crystal & space group & system & theory & result & observed \\
\hline
orthorhombic TaLa3O7 & C2221 & - & GGA-PBEsol & calculated band gap 3.57 eV & TaLa3O7 (orthorhombic weberite, Cmcm): band gap = 4.6 eV \\
rhombohedral YKF4 & R-3m & ε = -3.6% along [11-20], all other strain components zero & GGA-PBE & calculated Eg (direct) 7.575 eV & - \\
orthorhombic HfO2 & Pca21 & -2% axial strain in the [100] direction & HSE06@PBE & calculated Eg (direct) 6.561 eV & unstrained HfO2 (monoclinic, P21/c): smallest direct gap = 5.61 eV (powder, 300 K, diffuse reflectance) \\
orthorhombic TiSrSi2 & Pmc21 & at 4 GPa & GGA-PBEsol & lattice constant a 3.635 Å; lattice constant b 6.349 Å; unit-cell parameter c 7.064 Å; theoretical density 3.905 g/cm^3; mean nearest-neighbour distance 2.580 Å; shortest Si nearest-neighbour distance 2.381 Å & - \\
tetragonal Al2YLuO6 & P4/mmm & at 16 GPa & MACE-MPA-0 (machine-learned potential) & atomic volume 9.4 Å³/atom & - \\
W4Ti3 & I4mm & - & MACE-MPA-0 (machine-learned potential) & atomic volume 16.3 Å³/atom & - \\
tetragonal Zn3CdS2Te2 & P-4m2 & +0.8% biaxial strain parallel to (001) & Stillinger-Weber (force field) & strain energy 1.004 meV atom⁻¹; average of the two in-plane principal stresses (tension taken as positive) 0.788 GPa & - \\
orthorhombic Zn5SSe2Te2 & Imm2 & - & LDA & E_form -0.60 eV/atom & - \\
rutile-type ZrO2 & P42/mnm & - & r²SCAN & lowest zone-center optical phonon frequency (negative if imaginary) 118.8 cm⁻¹ & - \\
rhombohedral GaInAsSb & R3m & - & GGA-PBE & lattice constant a 4.385 Å; unit-cell parameter c 21.67 Å; theoretical density 5.264 g/cm^3; mean nearest-neighbour distance 2.654 Å; shortest Sb nearest-neighbour distance 2.688 Å; longest Sb–neighbour distance in the first coordination sphere 2.783 Å & - \\
Zr4CN3 & Pm-3m & - & LDA & average DOS within approximately ±0.2 eV of the Fermi level 0.299 states/eV per atom & - \\
tetragonal KCsNO8I & I-4m2 & - & SevenNet-0 (machine-learned potential) & atomic volume 19.0 Å³/atom & - \\